Computed values

1. MoNb [Pm-3m, No. 221], cell parameters taken from TaNb: DFT-PBE average nearest-neighbour interatomic distance 2.869 Å, average of the 8 shortest interatomic distances from the Mo site 2.869 Å
2. Ba3Hf3Al2As2 [P-4m2]: DFT-PBE (remark: doubtful) E_f 0.07 eV/atom
3. NiAs-type PtBi [P63/mmc]: DFT-PBEsol DOS near EF (about ±0.2 eV) 0.463 states/eV per atom, Fermi-surface average of vF 8.980 10⁵ m/s
4. ordered Cd0.2Hg0.4Zn0.4S [Imm2, No. 44], biaxially strained by -1.5% in the (010) plane: Stillinger-Weber (force field) cell volume per atom 22.5 Å3/atom
5. H2PbCo2As2O10 [C2/m, No. 12]: DFT-PBE me* 1.15 m_e
6. zinc-blende SiGe [F-43m]: DFT-PBEsol energy relative to the Cm phase -5.45 meV/atom
7. cubic AlLaO3 [Pm-3m, No. 221], ε_[001] = +2%, uniaxial: HSE06@PBE calculated direct band gap 5.106 eV; vs experiment: unstrained AlLaO3 (perovskite, R-3c): band gap 5.6 eV
8. MoSi2-type Au2Al [I4/mmm, No. 139]: DFT (LDA) DOS near EF (about ±0.2 eV) 0.236 states/eV per atom, Fermi-surface average of vF 12.37 10⁵ m/s
9. La2AlRuO6 [P4/mmm], on the lattice of La2TiRuO6: DFT (LDA) average nearest-neighbour interatomic distance 2.072 Å, average of the 6 shortest interatomic distances from the Al site 1.915 Å
10. delafossite CuTaN2 [R-3m], +2.4% biaxial strain in the (0001) plane: DFT-r2SCAN a-axis length 3.218 Å, c-axis length 17.22 Å, volumetric mass density 8.790 g/cm^3, average nearest-neighbour interatomic distance 1.916 Å, minimum first-shell distance around N 1.848 Å, maximum distance from N to its first-shell neighbors 1.848 Å; vs experiment: unstrained CuTaN2 (R-3m): a = 3.136, c = 17.438 Å (293 K, diffraction)
11. Ti4Zr3N7 [Immm, No. 71], biaxially strained by -2% in the (100) plane: PET-OMat-S (machine-learned potential) E(ε) − E(0) 13.51 meV/atom, average in-plane stress (tensile positive) -10.38 GPa
12. ordered GaP0.5As0.5 [Cm, No. 8]: DFT-r2SCAN E_f -0.48 eV/atom